Computed values

Formula  Symmetry  Case  experimental value  Method  Result
MoWSSe3  P3m1  -  -  PBE+D3(BJ)  calculated bandgap 0.74 eV
hexagonal ZrSiC2  P6_3mc  -  -  PBEsol  electron effective mass m* 0.21 m_0
MgZnO2  P3m1  -1.5% biaxial strain in the (0001) plane  -  SevenNet-l3i5 (machine-learned potential)  ΔE vs. the undeformed cell 3.444 meV per atom; mean biaxial stress (tension positive) -3.052 GPa
trigonal TaSiC2  P3m1  +2.25% shear deformation between [11-20] and [1-100]  -  PBEsol  mean nearest-neighbour (NN) spacing 1.950 Å; shortest Ta–neighbor distance in the first coordination shell 2.044 Å; d_max from Ta to its first coordination shell 2.161 Å
monoclinic AlIn3Sc3N7  Cm  (001)-plane biaxial strain: +2%  -  r²SCAN  harmonic mean of the directional hole effective masses 0.918 m_0; ΔE vs. the undeformed cell 11.89 meV per atom; mean biaxial stress (tension positive) 8.297 GPa
tetragonal Cd3S2Se  I-4m2  -  -  PBEsol  elastic stiffness coefficient c33 70.14 GPa; elastic stiffness coefficient c44 24.28 GPa; ν_H 0.370; v_L (polycrystal) 3.963 km/s; transverse acoustic velocity v_T in polycrystalline form 1.803 km/s; Debye temperature from elastic constants 204.4 K
monoclinic Ge5SiN8  Pm  (100)-plane biaxial strain: -2%  -  PBEsol  ΔE vs. the undeformed cell 11.01 meV per atom; mean biaxial stress (tension positive) -7.430 GPa
dhcp Al  P6_3/mmc  +2.25% shear deformation between [1-100] and [11-20]  unstrained Al (Fm-3m): band gap 0 eV (a metal, no gap)  r²SCAN  calculated bandgap 0.00 eV
tetragonal Ni3Fe  P4/mmm  -  Ni3Fe (Cu3Au type, Pm-3m): saturation moment per atom 1.2 μB (0 K, ordered state)  PBEsol  net spin moment 1.08 Bohr magnetons per atom
hexagonal MnHfGe  P-62m  -  -  vdW-DF-cx  net spin moment 0.65 Bohr magnetons per atom
rhombohedral BiFeO3  R3c  -1.2% biaxial strain in the (0001) plane  unstrained BiFeO3 (R3c): volume 12.48 Å³/atom (diffraction)  PBEsol  atomic volume 11.9 Å3/atom
trigonal Al5CuNiPt2  P3m1  3 GPa  -  PW91  density of electronic states g(E) within roughly 0.2 eV on either side of the Fermi level 0.484 states/eV per atom
monoclinic Ir3PdGeSi3  Pm  -  -  PBE  atomic volume 15.0 Å3/atom
LaSc2FeO6  R32  -  -  PBE  harmonic mean of the directional hole effective masses 1.256 m_0; largest atomic spin magnetic moment 3.917 μB
tetragonal NiCdCl4  I-4  in the unit cell of CdZnCl4  -  PBE  density of electronic states g(E) within roughly 0.2 eV on either side of the Fermi level 1.171 states/eV per atom; DOS spin polarization near E_F -100 %; largest atomic spin magnetic moment 1.465 μB
MgCd2Zn3Se6  P31m  -  -  PBE+U  calculated minimum direct energy gap 1.434 eV